{"compound": "tetragonal IrCuAl2", "space_group": "P4/mmm, No. 123", "method": "PBE", "volume [Å³/atom]": 14}
{"compound": "TiPdZn2", "space_group": "P4/mmm", "method": "SevenNet-0 (machine-learned potential)", "remark": "doubtful: it relaxed to a cell whose proportions differ from the given one's by over 8%", "volume [Å³/atom]": 15}
{"compound": "rhombohedral SnSiC2", "space_group": "R3m, No. 160", "method": "LAK", "volume [Å³/atom]": 13}
{"compound": "trigonal Ti2Mo2SeTe7", "space_group": "P3m1, No. 156", "system": "(0001) in-plane biaxial strain of -0.8%", "method": "rev-vdW-DF2", "volume [Å³/atom]": 26}
{"compound": "orthorhombic Pb2SnTiO6", "space_group": "Pmm2, No. 25", "method": "PBE", "volume [Å³/atom]": 15}
{"compound": "AlSb", "method": "PBE", "volume [Å³/atom]": 30, "measured": "volume = 28.86 Å³/atom (diffraction)"}
{"compound": "c-ZrO2", "method": "PBEsol", "volume [Å³/atom]": 11, "measured": "volume = 11.34 Å³/atom (diffraction)"}
{"compound": "TiO2", "space_group": "P42/nmc", "method": "LDA", "volume [Å³/atom]": 9, "measured": "TiO2 (P42/mnm): volume = 10.40 Å³/atom (diffraction)"}
{"compound": "β-Sn3N4", "space_group": "P63/m, No. 176", "method": "LDA", "volume [Å³/atom]": 16}
{"compound": "monoclinic RuCuAl4", "space_group": "P21/m, No. 11", "method": "PET-MAD-S 1.6 (machine-learned potential)", "volume [Å³/atom]": 16}
{"compound": "orthorhombic Ti2MoCN2", "space_group": "Imm2, No. 44", "method": "PBEsol", "volume [Å³/atom]": 10}
{"compound": "orthorhombic In2AuGaP4", "space_group": "Pmm2, No. 25", "system": "(100) in-plane biaxial strain of -2.4%", "method": "PET-MAD-S 1.6 (machine-learned potential)", "volume [Å³/atom]": 23}
{"compound": "Nb2WMoSe8", "space_group": "Pmm2", "system": "-0.75% uniaxial strain along [001]", "method": "PBE+D3(BJ)", "volume [Å³/atom]": 20}
{"compound": "tetragonal Ni3Ag3Sb2", "space_group": "P4mm, No. 99", "method": "MACE-MPA-0 (machine-learned potential)", "volume [Å³/atom]": 17}
{"compound": "rhombohedral CdHgSSe", "space_group": "R3m, No. 160", "system": "-1% uniaxial deformation along [0001]", "method": "MACE-MPA-0 (machine-learned potential)", "volume [Å³/atom]": 29}
{"compound": "orthorhombic ScNbH2", "space_group": "Pmmm, No. 47", "method": "MACE-MPA-0 (machine-learned potential)", "volume [Å³/atom]": 12}
{"compound": "Bi2FeAlO6", "space_group": "R-3", "system": "-1% biaxial strain in the (0001) plane", "method": "PBE", "volume [Å³/atom]": 12}
{"compound": "trigonal CoHg5O6", "space_group": "P3m1, No. 156", "method": "CHGNet 0.3.0 (machine-learned potential)", "remark": "doubtful: it relaxed to a cell whose proportions differ from the given one's by over 8%", "volume [Å³/atom]": 17}
{"compound": "rock-salt InP", "method": "GFN1-xTB (tight binding)", "volume [Å³/atom]": 20, "measured": "InP (F-43m): volume = 25.27 Å³/atom (diffraction)"}
{"compound": "Sn5Ge3O8", "space_group": "Cm", "system": "at 1 GPa", "method": "rev-vdW-DF2", "volume [Å³/atom]": 16}
{"compound": "monoclinic Sc2GeSiO7", "space_group": "Cm, No. 8", "method": "r2SCAN", "volume [Å³/atom]": 12}
{"compound": "hexagonal CoCu", "space_group": "P-6m2, No. 187", "system": "(10-10) in-plane biaxial strain of -1.6%", "method": "MEAM (force field)", "volume [Å³/atom]": 11}
{"compound": "orthorhombic Al4PAs3", "space_group": "Pmm2, No. 25", "system": "(001) in-plane biaxial strain of +1%", "method": "PBE", "volume [Å³/atom]": 23}
{"compound": "Ti8N5", "space_group": "P-4m2", "method": "r2SCAN", "volume [Å³/atom]": 12}